DFT results

| formula | space group | system | method | remark | result | observed |
|---|---|---|---|---|---|---|
| ordered BaHf$_{0.5}$Zr$_{0.5}$Te$_{3}$ | P$\bar{3}$m1, trigonal | - | DFT-PBE | - | volume 35.0 Å³ per atom | - |
| alpha-AlLiO$_{2}$ | - | under uniaxial strain of -0.5% in the [0001] direction | DFT (r2SCAN) | - | lowest optical phonon at the zone centre (negative if imaginary) 264.1 cm⁻¹; mean electronic relative permittivity 2.912 | - |
| δ′-NbN | P63/mmc | +0.8% uniaxial strain along [1-100] | DFT (r2SCAN) | - | volume 10.9 Å³ per atom | unstrained NbN (P63/mmc): volume 10.55 Å³/atom (diffraction) |
| GeSi2N4 | Cc | -1% biaxial strain in the (010) plane | GFN1-xTB (tight binding) | - | calculated band gap 3.65 eV | - |
| Ti$_{2}$P$_{4}$Te | P$\bar{6}$m2, hexagonal | - | DFT-PBEsol | - | formation energy 0.06 eV per atom | - |
| SnCdCu$_{2}$O$_{4}$ | I4mm, tetragonal | - | DFT (r2SCAN) | - | density of states within about 0.2 eV of the Fermi level 0.379 states/eV per atom | - |
| Sn$_{4}$Si$_{3}$C | Pm, monoclinic | - | rev-vdW-DF2 | - | volume 23.0 Å³ per atom | - |
| layered lithium cobaltate | - | +1.5% strain applied along the [0001] axis | DFT (LDA) | without LO-TO splitting | highest zone-center phonon 600 cm⁻¹ | unstrained LiCoO2 (rhombohedral layered, R-3m): highest zone-centre phonon 595 cm⁻¹ (Raman spectroscopy) |
| LuPO$_{4}$ | P6$_{2}$22, hexagonal | cell parameters taken from CePO$_{4}$ | DFT-PBEsol | - | hole mass (harmonic mean over directions) 3.508 m_e | - |
| fluorite IrO2 | Fm-3m | - | DFT (r2SCAN) | - | formation energy -0.48 eV per atom | IrO2 (P42/mnm): formation enthalpy -243 kJ/mol (298 K, Barin thermochemical tables) |
| NbMo3N4 | P-6m2 | +1% biaxial strain in the (10-10) plane | PET-OMat-S (machine-learned potential) | - | volume 10.5 Å³ per atom | - |
| CaMnFeBi2 | I-4m2 | - | LAK | - | calculated band gap 0.00 eV | - |
| MgFe3Cr8O16 | P-4m2 | - | DFT (r2SCAN) | - | magnetic moment 0.43 μB per atom | - |
| TiWS$_{2}$Se$_{2}$ | P3m1, trigonal | 1.5 GPa | rev-vdW-DF2 | - | change in volume -3.310 % | - |
| BiSbGa$_{2}$Te$_{6}$ | - | ultrathin sheet, biaxially strained in plane by +3% | DFT (LDA) | - | hole mass (harmonic mean over directions) 0.549 m_e | - |
| FeNa$_{3}$O$_{4}$ | Pmn2$_{1}$, orthorhombic | +1.6% biaxial (001) strain at constant perpendicular cell length | DFT (LDA) | - | mean distance to the nearest neighbour 1.928 Å; shortest distance from O to its first shell of neighbours 1.687 Å; longest distance from O to its first shell of neighbours 1.737 Å | - |
| ordered GaSe$_{0.25}$S$_{0.75}$ | P3m1, trigonal | - | GW (G₀W₀@PBE) | - | calculated band gap 2.22 eV | - |
| Mn$_{2}$PCl | R$\bar{3}$m, rhombohedral | 4.5 GPa | PBE+U | - | largest spin moment on one atom 4.268 μB | - |
| lithium nitrate | R3m, #160 | - | rVV10 | doubtful | electron effective mass 2.44 electron masses | - |
| VTaO$_{5}$ | I4mm, tetragonal | - | DFT-PBEsol | - | volume 16.9 Å³ per atom | VTaO5 (Pnma): volume 16.19 Å³/atom (diffraction) |
| SnPtS4 | Imma | +3% shear strain between [100] and [010] | PET-OMAD-S (machine-learned potential) | - | energy relative to the unstrained cell 1.255 meV/atom; shear stress 0.595 GPa | - |
| RuO$_{2}$ | P4$_{2}$/mnm, tetragonal | - | PET-OMat-S (machine-learned potential) | - | lowest optical phonon at the zone centre (negative if imaginary) 190.6 cm⁻¹ | - |
| SnHf$_{3}$O$_{8}$ | Pmm2, orthorhombic | - | PET-OMAD-S (machine-learned potential) | - | volume 11.1 Å³ per atom | - |
| orthorhombic FeS$_{2}$ | - | under uniaxial strain of -1.6% in the [001] direction | DFT (LDA) | - | lattice constant a 4.377 Å; lattice constant b 5.316 Å; lattice constant c 3.274 Å; density 5.231 g/cm³; mean distance to the nearest neighbour 2.182 Å; shortest distance from Fe to its first shell of neighbours 2.182 Å | FeS2 (Pnnm): a = 4.445, b = 5.425, c = 3.386 Å (diffraction, on the paper's own axes); unstrained FeS2 (marcasite, Pnnm): density 4.89 g/cm³ |